orthorhombic intermetallic Al2Cu (Pmmm) was studied in PBEsol, where its mean density of states in a window of roughly ±0.2 eV centred on E_F equals 0.305 states/eV per atom.
Within PBEsol, cubic intermetallic Ir7Cu (Fm-3m) (remark: doubtful) is found to have a mean density of states in a window of roughly ±0.2 eV centred on E_F of 1.335 states/eV per atom.
tetragonal V2Nb2CN3 (P4mm) was studied in r²SCAN+rVV10, where its mean density of states in a window of roughly ±0.2 eV centred on E_F equals 0.701 states/eV per atom.
Within TASK, monoclinic ordered CaHf0.5Zr0.5Sb0.5P1.5 (Pm) (+0.5% (001) biaxial strain) is found to have a mean density of states in a window of roughly ±0.2 eV centred on E_F of 0.088 states/eV per atom.
Within SCAN, orthorhombic palladium antimonide (PdSb2) (Pnnm) (+2.4% [010] uniaxial strain, lateral dimensions fixed) is found to have a mean density of states in a window of roughly ±0.2 eV centred on E_F of 0.374 states/eV per atom, an elastic strain energy of 7.651 meV/atom and a uniaxial normal stress (compression negative) of 4.150 GPa.
Within PBEsol, rhombohedral titanium indium nitride (Ti2In2N) (R-3m) is found to have a mean density of states in a window of roughly ±0.2 eV centred on E_F of 0.529 states/eV per atom, an isotropic shear modulus μ (Hill approximation) of 57.88 GPa, a VRH Young's modulus of 148.7 GPa, a second-order elastic constant C11 of 189.7 GPa, a second-order elastic constant C12 of 45.10 GPa and a second-order elastic constant C13 of 88.23 GPa.
monoclinic TaMo2CN2 (Cm) was studied in r²SCAN-L, where its mean density of states in a window of roughly ±0.2 eV centred on E_F equals 0.305 states/eV per atom.
Nb4Mo (I4/m) was studied in HSE06, where its mean density of states in a window of roughly ±0.2 eV centred on E_F equals 0.956 states/eV per atom, its isotropic shear modulus μ (Hill approximation) equals 28.18 GPa, its VRH Young's modulus equals 80.66 GPa, its second-order elastic constant C11 equals 251.3 GPa, its second-order elastic constant C12 equals 169.2 GPa and its second-order elastic constant C13 equals 157.2 GPa.
Measurements on unstrained MnCu2Al (Heusler, Fm-3m) find an ordered moment of 4 μB (for Mn). MnCu2Al (Fm-3m) (on the lattice of MnNi2Al) was studied in HISS, where its mean density of states in a window of roughly ±0.2 eV centred on E_F equals 0.249 states/eV per atom, its degree of spin polarisation around E_F equals -20.27 % and its largest atomic spin magnetic moment equals 4.253 Bohr magnetons.
Within rSCAN, orthorhombic intermetallic MgNiZn (Imma) is found to have a mean density of states in a window of roughly ±0.2 eV centred on E_F of 0.411 states/eV per atom.
Ru3Al2Sn (P-3m1) was studied in SCAN, where its mean density of states in a window of roughly ±0.2 eV centred on E_F equals 0.590 states/eV per atom.
Sc4As3S (Cmmm) (on the lattice of Sc4As3Se) was studied in LDA, where its mean density of states in a window of roughly ±0.2 eV centred on E_F equals 0.262 states/eV per atom.
Within r2SCAN, tetragonal intermetallic LaRhAu2 (I4/mmm) is found to have a mean density of states in a window of roughly ±0.2 eV centred on E_F of 0.205 states/eV per atom and a Fermi velocity averaged over the Fermi surface of 6.637 10⁵ m/s.
tetragonal calcium silver oxide (CaAgO2) (P4/mmm) (lattice parameters set to SrAgO2 values) was studied in r2SCAN, where its mean density of states in a window of roughly ±0.2 eV centred on E_F equals 0.154 states/eV per atom and its Fermi velocity averaged over the Fermi surface equals 8.305 10⁵ m/s.
When unstrained NbCo2Al (Fm-3m) is measured, the ordered moment is 0.67 μB (for Co). Heusler NbCo2Al (Fm-3m) (+3% shear strain between [001] and [110]) was studied in PBEsol+SOC, where its mean density of states in a window of roughly ±0.2 eV centred on E_F equals 0.367 states/eV per atom, its largest atomic spin magnetic moment equals 1.003 Bohr magnetons and its maximum on-site orbital magnetic moment (absolute value) equals 0.036 Bohr magnetons.
Within r²SCAN-L, orthorhombic intermetallic NbTaV (Imma) is found to have a mean density of states in a window of roughly ±0.2 eV centred on E_F of 1.358 states/eV per atom.
rhombohedral intermetallic BaNi3 (R-3m) (+2% [0001] uniaxial strain, lateral dimensions fixed) was studied in HSE06, where its mean density of states in a window of roughly ±0.2 eV centred on E_F equals 0.563 states/eV per atom, its Fermi velocity averaged over the Fermi surface equals 4.664 10⁵ m/s, its elastic strain energy equals 2.882 meV/atom and its uniaxial normal stress (compression negative) equals 2.468 GPa.
Within MS-B86bl, tetragonal intermetallic Ta2Pd (P4/nmm) (pressurized to 2 GPa) is found to have a mean density of states in a window of roughly ±0.2 eV centred on E_F of 0.790 states/eV per atom.
cubic intermetallic Mo3Pb (Pm-3n) was studied in HSE06, where its mean density of states in a window of roughly ±0.2 eV centred on E_F equals 0.444 states/eV per atom.
Within TPSS, rhombohedral intermetallic Ba2Zn3Ag (R-3m) is found to have a mean density of states in a window of roughly ±0.2 eV centred on E_F of 0.880 states/eV per atom.
Within HSE06, rhombohedral scandium vanadium nitride (ScVN2) (R-3m) is found to have a mean density of states in a window of roughly ±0.2 eV centred on E_F of 0.322 states/eV per atom and a Fermi velocity averaged over the Fermi surface of 4.532 10⁵ m/s.
Within v2-sregTM, rhombohedral intermetallic EuIrCuZn (R3m) is found to have a mean density of states in a window of roughly ±0.2 eV centred on E_F of 1.932 states/eV per atom, a Fermi velocity averaged over the Fermi surface of 1.078 10⁵ m/s, a degree of spin polarisation around E_F of 79.00 % and a largest atomic spin magnetic moment of 6.420 Bohr magnetons.
NiAs-type VP (P63/mmc) (started as NiAs type) was studied in v2-sregTM, where its mean density of states in a window of roughly ±0.2 eV centred on E_F equals 0.632 states/eV per atom.
rhombohedral hafnium gallium carbide (Hf2GaC) (R3m) was studied in HSE03, where its mean density of states in a window of roughly ±0.2 eV centred on E_F equals 0.204 states/eV per atom and its Fermi velocity averaged over the Fermi surface equals 7.058 10⁵ m/s.
tetragonal lutetium cobalt iridium germanide (LuCoIrGe2) (I-4m2) (lattice parameters set to LaCoIrGe2 values) was studied in PBEsol+SOC, where its mean density of states in a window of roughly ±0.2 eV centred on E_F equals 0.494 states/eV per atom.
Within MS0, YHf2N3 (I4/mmm) is found to have a mean density of states in a window of roughly ±0.2 eV centred on E_F of 0.234 states/eV per atom.
CrIrS (Cmcm) was studied in HSE12, where its mean density of states in a window of roughly ±0.2 eV centred on E_F equals 0.261 states/eV per atom.
orthorhombic intermetallic Ba2Zn2Al (Immm) was studied in SCAN+rVV10, where its mean density of states in a window of roughly ±0.2 eV centred on E_F equals 0.633 states/eV per atom.
Experimentally, Mn2As (P4/nmm) has an ordered moment of 3.7 μB (Cu2Sb (C38) type, for Mn, 298 K, A site, neutron diffraction). tetragonal manganese arsenide (Mn2As) (P4/nmm) was studied in PBEsol, where its mean density of states in a window of roughly ±0.2 eV centred on E_F equals 0.614 states/eV per atom, its degree of spin polarisation around E_F equals -27.90 % and its largest atomic spin magnetic moment equals 2.880 Bohr magnetons.
Within rMS-RPBEl, hexagonal barium ruthenium iron sulfide (BaRuFeS6) (P-6m2) is found to have a mean density of states in a window of roughly ±0.2 eV centred on E_F of 0.263 states/eV per atom.
trigonal ZrVS3Se (P3m1) was studied in rev-vdW-DF2, where its mean density of states in a window of roughly ±0.2 eV centred on E_F equals 0.331 states/eV per atom, its degree of spin polarisation around E_F equals 70.60 % and its largest atomic spin magnetic moment equals 1.110 Bohr magnetons.
Within PBEsol+D3(BJ), S (P42/mnm) (remark: doubtful: it relaxed to a cell whose proportions differ from the given one's by over 8%) is found to have a mean density of states in a window of roughly ±0.2 eV centred on E_F of 0.407 states/eV per atom and a Fermi velocity averaged over the Fermi surface of 9.053 10⁵ m/s.